With SevenNet-0 (machine-learned potential), we obtain for CuY₂BaO₅ (Immm, No. 71) (remark: without LO-TO splitting) a top zone-centre optical mode of 706 cm-1.
With PBEsol, we obtain for anatase (TiO₂) (under uniaxial strain of -2.4% in the [001] direction) (remark: without LO-TO splitting) a top zone-centre optical mode of 608 cm-1. In the lab, unstrained TiO2 (anatase, I41/amd) shows a highest zone-centre phonon of 639 cm⁻¹ (powder, Raman).
With PW91, we obtain for BaSb2O6 (P-31m) (+1.2% biaxial strain in the (0001) plane) (remark: without LO-TO splitting) a top zone-centre optical mode of 604 cm-1.
Calculations on TaGe₂ (I4/mmm, No. 139) (under uniaxial strain of +1% in the [100] direction) with PBEsol (remark: without LO-TO splitting) yield a top zone-centre optical mode of 227 cm-1.
Calculations on PbGeSSe (R3m, No. 160) with PBEsol (remark: without LO-TO splitting) yield a top zone-centre optical mode of 200 cm-1.
Calculations on Sn₂BaCaO₆ (P4/mmm, No. 123) with MACE-MPA-0 (machine-learned potential) (remark: without LO-TO splitting) yield a top zone-centre optical mode of 746 cm-1.
With PBEsol, we obtain for CsGeCl3 (Pm-3m) (on the lattice of CsGeBr3) (remark: without LO-TO splitting) a top zone-centre optical mode of 106 cm-1. Experimentally, unstrained CsGeCl3 (R3m) has a highest zone-centre phonon of 237 cm⁻¹ (powder, unpolarised Raman).
Calculations on In4GaAl3N8 (P3m1) with PET-OMAD-S (machine-learned potential) (remark: without LO-TO splitting) yield a top zone-centre optical mode of 776 cm-1.
With PBE, we obtain for FeAl (Pm-3m) (remark: without LO-TO splitting) a top zone-centre optical mode of 346 cm-1.
Calculations on LiNdOS (P4/nmm, No. 129) with MACE-MPA-0 (machine-learned potential) (remark: without LO-TO splitting) yield a top zone-centre optical mode of 512 cm-1.
With PBE+D3(BJ), we obtain for Bi₄O₃S₃ (C2, No. 5) (remark: without LO-TO splitting) a top zone-centre optical mode of 412 cm-1.
Calculations on MoNb (Cmmm, No. 65) (biaxially strained by +3% in the (100) plane, cell otherwise fixed) with PET-OMat-S (machine-learned potential) (remark: without LO-TO splitting) yield a top zone-centre optical mode of 193 cm-1.
With r2SCAN, we obtain for Heusler InCu₂La (remark: without LO-TO splitting) a top zone-centre optical mode of 151 cm-1.
Calculations on YAgTe2 (P-421m) (-2% uniaxial strain along [110]) with PBEsol (remark: without LO-TO splitting) yield a top zone-centre optical mode of 190 cm-1.
Calculations on Ga₃In₃As₅Sb (Cm, No. 8) with GFN1-xTB (tight binding) (remark: without LO-TO splitting) yield a top zone-centre optical mode of 256 cm-1.
Calculations on TiPbO₂S (P4mm, No. 99) with PBEsol (remark: without LO-TO splitting) yield a top zone-centre optical mode of 461 cm-1.
Calculations on HfAl₂BaO₆ (R32, No. 155) with MACE-MPA-0 (machine-learned potential) (remark: without LO-TO splitting) yield a top zone-centre optical mode of 739 cm-1.
With PBEsol, we obtain for NbScO₄ (P4̄m2, No. 115) (remark: without LO-TO splitting) a top zone-centre optical mode of 658 cm-1.
Calculations on HgCuAg (Imma, No. 74) with MACE-MPA-0 (machine-learned potential) (remark: without LO-TO splitting) yield a top zone-centre optical mode of 225 cm-1.
With PBE, we obtain for Pb2BiAsO6 (P4/mmm) (remark: without LO-TO splitting) a top zone-centre optical mode of 586 cm-1.
With CHGNet 0.3.0 (machine-learned potential), we obtain for Mn₆O (P3̄1m, No. 162) (remark: doubtful: it relaxed to a cell whose proportions differ from the given one's by over 8%; without LO-TO splitting) a top zone-centre optical mode of 462 cm-1.
Calculations on wurtzite AlN (P63mc) with r2SCAN+D3(BJ) (remark: without LO-TO splitting) yield a top zone-centre optical mode of 747 cm-1. When AlN (F-43m) is measured, the highest zone-centre phonon is 646 cm⁻¹ (film, infrared spectroscopic ellipsometry).
Calculations on fluorite-type CoSi₂ (+4.5% [001]/[110] shear strain) with r2SCAN (remark: without LO-TO splitting) yield a top zone-centre optical mode of 360 cm-1.
Calculations on MoSi₂C₃ (P3m1, No. 156) with PET-OMat-S (machine-learned potential) (remark: without LO-TO splitting) yield a top zone-centre optical mode of 848 cm-1.
With PBE, we obtain for TaSiGe₂ (R3m, No. 160) (remark: without LO-TO splitting) a top zone-centre optical mode of 365 cm-1.
With MACE-MPA-0 (machine-learned potential), we obtain for NiPd₄Pt₃Si₈ (Pm, No. 6) (remark: without LO-TO splitting) a top zone-centre optical mode of 379 cm-1.
Calculations on h-BN (P6₃/mmc, No. 194) ((0001) plane strained biaxially by +1%) with rev-vdW-DF2 (remark: without LO-TO splitting) yield a top zone-centre optical mode of 1292 cm-1. Experiment gives unstrained BN (hexagonal, AA' stacking, P63/mmc) a highest zone-centre phonon of 1366 cm⁻¹ (Raman spectroscopy).
Calculations on rock salt LaAs (+1% [111] uniaxial strain, lateral dimensions fixed) with revPBE+D3(BJ) (remark: without LO-TO splitting) yield a top zone-centre optical mode of 142 cm-1.
With MACE-MPA-0 (machine-learned potential), we obtain for Al₂Ga₂Ca (Imm2, No. 44) (remark: without LO-TO splitting) a top zone-centre optical mode of 324 cm-1.
Calculations on Mg3SeTe2 (P3m1) with LDA (remark: without LO-TO splitting) yield a top zone-centre optical mode of 309 cm-1.
Calculations on AlGaP₂ (P3m1, No. 156) (external pressure of 6 GPa) with r2SCAN (remark: without LO-TO splitting) yield a top zone-centre optical mode of 485 cm-1.
Calculations on ZnCdMg₂O₄ (P4/mmm, No. 123) ((100) plane strained biaxially by -1.5%) with MACE-MPA-0 (machine-learned potential) (remark: without LO-TO splitting) yield a top zone-centre optical mode of 573 cm-1.